AuPTe2O8 (space group P2, #3) by HSE06@PBE -> calculated minimum direct energy gap 1.221 eV
Hf4Pt3NiGe4 (space group R3m), on the lattice of Ti4Pt3NiGe4 by r2SCAN -> calculated minimum direct energy gap 1.549 eV
titanium(IV) oxide (space group P3121, #152), +2% (0001) biaxial strain by GFN1-xTB (tight binding) -> calculated minimum direct energy gap 3.176 eV; vs experimental value: unstrained TiO2 (anatase, I41/amd): smallest direct gap = 3.5 eV
calcium carbonate (space group Pnma, #62), +2.4% (001) biaxial strain by HSE06@PBE -> calculated minimum direct energy gap 7.087 eV
wurtzite aluminium arsenide by GW (G₀W₀@LDA) -> calculated minimum direct energy gap 2.279 eV; vs experimental value: AlAs (zincblende, F-43m): smallest direct gap = 3.14 eV (300 K, transmission)
Zn2SSe (space group P3m1), +1% biaxial strain in the (0001) plane by PBE+U -> calculated minimum direct energy gap 1.700 eV
InP (space group P63mc), on the lattice of InAs by PBEsol (remark: doubtful: the gap is so narrow that the bands may be crossed or inverted) -> calculated minimum direct energy gap 0.094 eV; vs experimental value: InP (P63mc): band gap = 1.42 eV (nanostructure, 300 K, photoluminescence)
lutetium(III) fluoride (space group P-3m1, #164), strained +3% in shear between [1-100] and [11-20] by PBEsol -> calculated minimum direct energy gap 6.668 eV
hexagonal boron nitride, +2.4% (0001) biaxial strain by LDA -> calculated minimum direct energy gap 3.292 eV; vs experimental value: BN (hexagonal (layered), P63/mmc): smallest direct gap = 6.42 eV (film, 300 K, photocurrent excitation spectroscopy)
InAlO3 (space group R32) by PBEsol -> calculated minimum direct energy gap 2.528 eV
yttrium orthoniobate (space group P21, #4) by r2SCAN -> calculated minimum direct energy gap 3.331 eV; vs experimental value: YNbO4 (C2/c): band gap = 4.1 eV (powder, absorption edge and luminescence excitation)
HfTiS4 (space group Pmmn, #59), 5 GPa by PBE -> calculated minimum direct energy gap 0.170 eV
Ga2AlP2As (space group P3m1, #156) by GW (G₀W₀@PBE) -> calculated minimum direct energy gap 1.706 eV
Sr4Hf3O10 (space group I4/mmm, #139), using the Sr4Ti3O10 cell parameters by HSE03 -> calculated minimum direct energy gap 5.301 eV
Pb6HgZnSe8 (space group P2/m, #10) by PBE0@PBE -> calculated minimum direct energy gap 1.891 eV
GaAlAs2 (space group P3m1, #156), -1.5% (0001) biaxial strain by HSE06@PBE -> calculated minimum direct energy gap 1.691 eV
Sb2O3 (space group Fd-3m) by HSE06@PBE -> calculated minimum direct energy gap 4.213 eV; vs experimental value: Sb2O3 (Pccn): optical gap = 3.32 eV (taking the transition as direct, at an unstated temperature, by diffuse reflectance, on a powder)
wurtzite MgO (space group P63mc), +5.4% shear strain between [1-100] and [0001] by HSEsol -> calculated minimum direct energy gap 4.846 eV; vs experimental value: unstrained MgO (Fm-3m): band gap = 7.7 eV (approximate)
MgCdZn2O4 (space group P3m1, #156), +2% (11-20) biaxial strain by PBE -> calculated minimum direct energy gap 0.548 eV
cubic perovskite barium metatitanate by HSE06 -> calculated minimum direct energy gap 3.138 eV; vs experimental value: band gap = 3.41 eV (thermal gap from high-temperature equilibrium conductivity (above 600 C), conductivity minimum vs PO2)
Pb3SnTi2O9 (space group Cm) by LDA -> calculated minimum direct energy gap 2.568 eV
RbCuTiN2 (space group P-4m2, #115) by TPSS -> calculated minimum direct energy gap 1.311 eV
lithium zinc phosphide (space group F-43m, #216) by GW (G₀W₀@PBE) -> calculated minimum direct energy gap 2.437 eV
Au2BiScO4 (space group P-3m1, #164), +0.75% (0001) biaxial strain by HSE06 -> calculated minimum direct energy gap 2.999 eV